First-principles data

GaAs was studied in r2SCAN, where its volume equals 23 Å³ per atom. As measured, it has a volume of 22.59 Å³/atom (diffraction).
Within HSE06@PBE, Hf2ZrSnO8 in I-42m is found to have a computed band gap Eg of 5.3 eV.
Within PBEsol, Nb substituting for W in W in Im-3m (6.25% Nb) is found to have a lattice constant a of 3.162 Å, an average distance from the dopant site to its 8 nearest neighbors of 2.747 Å and a change in average atomic volume of 0.679 %.
Within PBEsol, the (111) surface plane of Nb (t_film = 7.5 Å) is found to have a work function Φ of 3.8 eV. As measured, it has a work function of 4.36 eV (bcc, single crystal, (111) face).